First-principles data

| compound | symmetry | system | observed | functional | result |
|---|---|---|---|---|---|
| ThClF₃ | C2/m | - | - | HSE06 | theoretical least direct gap 6.69 eV; density 5.33 g/cm³; energy above competing phases 55 meV/atom |
| Li₅CuS₃ | P3m1 | - | - | HSE06 | theoretical least direct gap 3.32 eV; density 2.41 g/cm³; energy above competing phases 4 meV/atom |
| Ba₃In₂P₄ | C2/c | - | - | HSE06 | theoretical least direct gap 1.84 eV; density 4.68 g/cm³ |
| Tl2Pt3Se4 | Fmmm | - | - | HSE06 | theoretical least direct gap 1.21 eV; theoretical band gap with spin-orbit coupling 0.70 eV |
| CsBaBiWO₆ | F4̄3m | - | - | HSE06 | theoretical least direct gap 3.31 eV |
| Pb₃GeO₅ | P2₁ | - | - | PBE | theoretical least direct gap 2.40 eV |
| 4H-CdI₂ | - | - | smallest direct gap 3.8 eV (at an unstated temperature, by optical reflectivity, on a single crystal), density 5.67 g/cm³ | HSE06+D3 | theoretical least direct gap 3.27 eV; density 5.93 g/cm³ |
| Na2AgPO4 | I-42m | - | - | HSE06 | theoretical least direct gap 4.41 eV |
| Si₁₆Sb₈As₃₀Te₉ | P3̄ | - | - | HSE06 | theoretical least direct gap 0.63 eV |
| K₂AgVSe₄ | Fddd | - | - | HSE06 | theoretical least direct gap 1.59 eV |
| MnF₃ | C2/c | - | - | r2SCAN+U | theoretical least direct gap 0.73 eV |
| K2CN2 | I4/mmm | - | - | HSE06 | theoretical least direct gap 4.20 eV |
| cubic Rb₂SiF₆ | Fm3̄m | - | density 3.3383 g/cm³ (293 K) | HSE06 | theoretical least direct gap 9.29 eV; density 3.32 g/cm³; energy above competing phases -84 meV/atom |
| Rb₃ScCl₆ | R3̄m | NM calculation | - | r2SCAN+U | theoretical least direct gap 4.54 eV |
| Li₂MoO₄ | P6₃ | - | - | PBE | theoretical least direct gap 4.38 eV |
| Pb₂MgTeO₆ | R3 | - | - | r2SCANh | theoretical least direct gap 4.41 eV; density 8.65 g/cm³; energy above competing phases 4 meV/atom |